Task: estimate the PBEsol result for magnesite (magnesium carbonate) [R-3c, #167] (remark: without LO-TO splitting).
Answer: highest-frequency Γ mode without LO–TO splitting 1448 cm^-1
As measured, it has a highest zone-centre phonon of 1446 cm⁻¹ (single crystal, Raman).

Q: What does optB88-vdW give for aluminum antimonide (AlSb) [F-43m, #216] (uniaxial strain ∥ [111]: +2.25%)?
A: The mean atomic volume is 30.5 Å³/atom.
As measured, unstrained AlSb (F-43m) has a volume of 28.86 Å³/atom (diffraction).

Task: estimate the LDA result for GaB2N2P [I-4m2] (+2.4% biaxial strain in the (001) plane).
Answer: calculated energy gap 0.80 eV

Task: estimate the HSE06 result for cubic BAs [F-43m] (+2.25% biaxial strain in the (001) plane, other dimensions held).
Answer: calculated lowest direct bandgap 3.877 eV
Experiment gives unstrained BAs (zinc blende, F-43m) a smallest direct gap of 4.12 eV (300 K, spectroscopic ellipsometry).

Q: What does PBEsol give for KO3Br [R3m] (+3.6% biaxial strain in the (0001) plane) (remark: without LO-TO splitting)?
A: The highest-frequency Γ mode without LO–TO splitting is 769 cm^-1.

Task: estimate the r2SCAN result for MoSiC2 [P63mc, #186] (in the ZrSiC2 lattice).
Answer: mean distance to the closest neighbouring atom 2.025 Å and mean distance d_avg of the 4 nearest atoms from the Mo site 2.110 Å

Q: What does r2SCAN give for Mo3Al [Pm-3m, #221] (in the Mo3Ni lattice)?
A: The N(E) within ~0.2 eV of E_F is 0.678 states/eV per atom and the Fermi-surface average of v_F is 5.059 10⁵ m/s.

Task: estimate the PBEsol result for rock-salt ScAs [Fm-3m].
Answer: electron-phonon resistivity at 300 K 14.1 micro-ohm cm
Experiment gives ScAs (Fm-3m) a resistivity of 219 μΩ cm (powder, 300 K, four-lead).